* YScGaN3 (space group Imm2): LDA calculated smallest valence-to-conduction band gap at the same k-point 1.510 eV
* U2N2Te (space group P-3m1): PBEsol elastic constant C13 71.94 GPa, elastic constant C33 190.1 GPa, elastic constant C44 85.74 GPa, ν (Hill average) 0.269, polycrystalline longitudinal sound velocity 4.351 km s⁻¹, S-wave velocity of the polycrystalline material 2.448 km s⁻¹
* Mg5TeSe4 (space group Immm): PBEsol harmonic mean of the directional hole effective masses 0.420 m0
* K5AgO2Se (space group P4/mmm), uniaxial strain ε = +2% along [001]: HSE06 unit-cell parameter a 5.247 Å, c lattice constant 9.454 Å, calculated density 2.643 g/cm3, avg. NN distance rNN 2.542 Å, shortest O nearest-neighbour distance 2.022 Å, d_max from O to its first coordination shell 2.022 Å
* HfSnS2Te2 (space group P-3m1): LDA R at 589 nm 24.55 %, n(589 nm) 2.604, extinction coefficient κ (λ = 589 nm) 0.904, n(193 nm) 1.769, extinction coefficient κ (λ = 193 nm) 2.325
* YbCuIn5 (space group P4/mmm): SCAN+rVV10 (remark: doubtful) density of states N(E) averaged over approximately EF ± 0.2 eV 0.344 states/eV per atom
* Nb2MnIn (space group P4/mmm): r²SCAN calculated bandgap 0.0 eV
* TiFe2Al (space group P4/mmm), biaxially strained by -1.5% in the (100) plane: vdW-DF2 (remark: without LO-TO splitting) highest phonon wavenumber at q = 0 (without LO–TO splitting) 361 cm^-1
* Pt3Al4 (space group R-3m): LDA (remark: doubtful: it includes the strain energy of another functional's geometry) heat of formation -0.9 eV atom⁻¹
* B5Al2As3Sb4 (space group R3m): PET-OMAD-S (machine-learned potential) shear modulus (VRH average) 41.30 GPa, isotropic Young's modulus in the Voigt–Reuss–Hill (VRH) scheme 106.2 GPa, elastic constant C11 122.7 GPa, elastic constant C12 37.61 GPa, elastic constant C13 69.41 GPa, elastic constant C33 180.0 GPa
* InHfTi2N4 (space group P2/m), strained +6.75% in shear between [001] and [010]: CHGNet 0.3.0 (machine-learned potential) E(ε) − E(0) 5.536 meV atom⁻¹, shear stress σs 2.439 GPa
* SnGeSi4C4 (space group Cm), biaxially strained by -3.6% in the (010) plane: r²SCAN mean atomic volume 12 Å^3/atom
* CrBi4Te7 (space group C2/m), biaxially strained by -0.8% in the (010) plane: PBEsol density of states N(E) averaged over approximately EF ± 0.4 eV 0.278 states/eV per atom, DOS spin polarization near EF 48.24 %, max. atomic spin moment ms 3.498 Bohr magnetons, E(ε) − E(0) 0.796 meV atom⁻¹, ⟨σ∥⟩ (tension positive) -0.480 GPa
* Ag6GeSO8 (space group I4_1/amd), biaxially strained by -0.5% in the (001) plane: PBEsol mean atomic volume 13 Å^3/atom; vs experimental value: unstrained Ag6GeSO8 (I41/amd): volume 14.42 Å³/atom (diffraction)
* AlS (space group P-3m1): r²SCAN+D3(BJ) shear modulus (VRH average) 19.86 GPa, isotropic Young's modulus in the Voigt–Reuss–Hill (VRH) scheme 49.96 GPa, elastic constant C11 118.7 GPa, elastic constant C12 32.68 GPa, elastic constant C13 9.71 GPa
* TiGeO4 (space group Cmmm): r²SCAN mean atomic volume 10 Å^3/atom